DFT results

1. TiZn7 (space group Fm-3m, no. 225): HSE06 near-Fermi-level density of states (DOS, window half-width ≈ 0.2 eV) 0.290 states/eV per atom
2. Mn2PtNi6 (space group C2/m, no. 12): LDA (VWN) near-Fermi-level density of states (DOS, window half-width ≈ 0.2 eV) 1.555 states/eV per atom, spin polarisation near the Fermi level -9.59 %, largest single-site spin moment (m_max) 3.086 Bohr magnetons
3. Lu4PdPtAl2 (space group Pmm2, no. 25): r2SCAN near-Fermi-level density of states (DOS, window half-width ≈ 0.2 eV) 0.783 states/eV per atom
4. NbAu2Zn (space group Fm-3m, no. 225), in the NbRh2Zn lattice: WC near-Fermi-level density of states (DOS, window half-width ≈ 0.2 eV) 0.535 states/eV per atom, Fermi-surface average of vF 4.900 10⁵ m/s
5. La2Fe2O3S2 (space group I4/mmm, no. 139), -1.2% axial strain in the [110] direction: PBEsol near-Fermi-level density of states (DOS, window half-width ≈ 0.2 eV) 0.528 states/eV per atom, spin polarisation near the Fermi level -32.13 %, largest single-site spin moment (m_max) 2.989 Bohr magnetons, strain energy per atom 1.285 meV per atom, σ (uniaxial, tension positive) -1.937 GPa [measured: unstrained La2Fe2O3S2 (anti-Sr2MnO2Mn2Sb2 type, tetragonal, I4/mmm): ordered moment = 3.3 μB (for Fe, 1.8 K, neutron powder diffraction)]
6. Mn2FeNi3 (space group P4/mmm, no. 123): PBEsol+SOC near-Fermi-level density of states (DOS, window half-width ≈ 0.2 eV) 1.202 states/eV per atom, largest single-site spin moment (m_max) 2.439 Bohr magnetons, magnitude of the largest atomic orbital magnetic moment 0.053 Bohr magnetons
7. Pd4LiAg2 (space group Immm, no. 71): PBEsol near-Fermi-level density of states (DOS, window half-width ≈ 0.2 eV) 0.627 states/eV per atom
8. Pu2Pt2Ga (space group P4/mbm): PBEsol+SOC (remark: not the ground state) near-Fermi-level density of states (DOS, window half-width ≈ 0.2 eV) 2.463 states/eV per atom, largest single-site spin moment (m_max) 4.487 Bohr magnetons, magnitude of the largest atomic orbital magnetic moment 2.521 Bohr magnetons